MACE-MPA-0 (machine-learned potential) run on Pb2TiSnO6 (space group Pmm2) (remark: without LO-TO splitting) finished: maximum zone-center phonon frequency (no LO-TO splitting) = 680 1/cm
PBE run on Sc4In3N7 (space group R-3m), R-3m order with 14% unlike pairs finished: ρ = 6.066 g/cm^3, avg. NN distance rNN = 2.292 Å, a = 3.257 Å, lattice constant c = 55.63 Å
PBEsol run on Y6ScGaN8 (space group P2/m), +1.2% biaxial strain in the (001) plane finished: maximum first-shell N–neighbour separation r_max = 2.459 Å, strain component in the direction normal to (001) = -0.637 %
r²SCAN run on CaF2 (space group Pmc21) finished: calculated VBM–CBM gap = 6.90 eV; vs measured: CaF2 (Fm-3m): band gap = 12.0 eV
PBE run on LuMnSi3 (space group P63/mmc) finished: V/N = 15.5 Å3/atom
r²SCAN run on rock-salt MgSe (space group Fm-3m), -0.75% uniaxial strain along [110] finished: static dielectric constant ε0 = 16.8
PBE run on Sn2GeSiO8 (space group Imm2), -2.4% biaxial strain in the (001) plane finished: effective mass of electrons = 0.23 m₀
PET-MAD-S 1.6+D3(BJ) (machine-learned potential) run on Li2NbBiO6 (space group R3), -0.5% biaxial strain in the (0001) plane finished: V/N = 11.4 Å3/atom
PBEsol run on SrTiO3 (space group P4mm) (remark: without LO-TO splitting) finished: maximum zone-center phonon frequency (no LO-TO splitting) = 547 1/cm; vs measured: SrTiO3 (cubic perovskite, Pm-3m): highest zone-centre phonon = 546 cm⁻¹ (earlier experimental reports)
SevenNet-l3i5 (machine-learned potential) run on IrCu2Al (space group Cmmm) finished: B0 = 185 GPa
PBE run on cubic BaF2 (space group Fm-3m), -1% biaxial strain in the (110) plane finished: static dielectric constant ε0 = 8.1; vs measured: unstrained BaF2 (fluorite, Fm-3m): static permittivity = 7.33
PET-OMAD-S (machine-learned potential) run on GaHO2, sheet, on the lattice of AuHO2 finished: frequency of the lowest Γ-point optical mode (negative values denote imaginary frequencies) = 145.1 1/cm
MACE-MPA-0 (machine-learned potential) run on ordered Sn0.5Si0.5C (space group P-4m2), -1.5% biaxial strain in the (110) plane finished: E_strained − E_unstrained = 4.567 meV/atom, mean in-plane stress σ∥ (positive = tensile) = -3.708 GPa
SCAN run on Hf3CoRu2B3 (space group Amm2), +2% biaxial strain in the (100) plane finished: calculated VBM–CBM gap = 0.00 eV
PBE run on YIn7N8 (space group Cmmm), on the lattice of YSc7N8 finished: calculated min. direct gap = 0.755 eV
LDA run on PdSeS (space group Pca21) finished: calculated VBM–CBM gap = 0.00 eV; vs measured: PdSeS (PdS2 type): band gap = 0.65 eV
PBE run on rocksalt HfN finished: C44 = 125.5 GPa, Poisson's ratio (Voigt–Reuss–Hill average) = 0.250, longitudinal sound speed in the polycrystalline material = 5.936 km s⁻¹, speed of sound (shear waves, polycrystal) = 3.425 km s⁻¹, elastic Debye temperature θD = 500.4 K; vs measured: C44 = 150 GPa (rock salt), Poisson's ratio = 0.25 (cubic), Debye temperature = 421 K (B1, calorimetric, computed per mole of metal atoms, not per mole of all atoms, low-temperature specific heat)
r²SCAN run on Hf4Ti3N7 (space group R-3m), +1.5% uniaxial strain along [0001] finished: mean strain normal to the load axis = -0.412 %
PBEsol run on ZrNi4As2 (space group P42/mnm), -2% biaxial strain in the (001) plane finished: a = 6.852 Å, lattice constant c = 3.793 Å, ρ = 8.873 g/cm^3, avg. NN distance rNN = 2.373 Å, minimum first-shell distance around Zr = 2.743 Å, maximum first-shell Zr–neighbour separation r_max = 3.113 Å
PBE run on CoZnTe2 (space group P3m1), +1.5% biaxial strain in the (11-20) plane, other dimensions held finished: calculated VBM–CBM gap = 0.00 eV
PBE+D3(BJ) run on Ta4MoS8 (space group P-3m1) finished: V/N = 17.2 Å3/atom
r²SCAN run on InGaAl2P4 (space group Cm) finished: effective mass of electrons = 0.34 m₀
LDA run on ordered Sn0.5Ge0.5Se (space group Pmn21) finished: heat of formation = -0.36 eV atom⁻¹
MACE-MPA-0 (machine-learned potential) run on MnVO4 (space group Cmcm), -1.5% uniaxial strain along [100] (remark: doubtful: it relaxed to a cell whose proportions differ from the given one's by over 8%) finished: V/N = 12.8 Å3/atom
PBE+D3(BJ) run on ordered WS0.75Se1.25 (space group P3m1), P3m1 order with 25% unlike pairs finished: heat of formation = -0.69 eV atom⁻¹
r²SCAN run on ordered LiCl0.5Br0.5 (space group P3m1) finished: V/N = 22.7 Å3/atom
r²SCAN run on YSc2Al2N5 (space group R3m) finished: calculated min. direct gap = 1.518 eV
r²SCAN run on ScLuO3 (space group R-3c) finished: V/N = 13.3 Å3/atom
PET-OMAD-S (machine-learned potential) run on In5BN6 (space group Cm) finished: V/N = 13.8 Å3/atom
PBEsol run on LaAlO3 (space group I4/mcm) finished: ρ = 6.564 g/cm^3, avg. NN distance rNN = 2.024 Å, a = 5.336 Å, lattice constant c = 7.602 Å, closest interatomic contact involving aluminum = 1.900 Å; vs measured: LaAlO3 (rhombohedral perovskite, R-3c): density = 6.51 g/cm³
PBEsol run on Al4PAs2Sb (space group Pm), +1.6% uniaxial strain along [001] (remark: doubtful) finished: direction-averaged hole mass mh (harmonic mean) = 0.372 m₀
LDA run on InBAsSb (space group R3m), on the lattice of GaBAsSb finished: density of states within about 0.2 eV of the Fermi energy = 0.338 states/eV per atom, Fermi-surface average of vF = 9.465 10⁵ m/s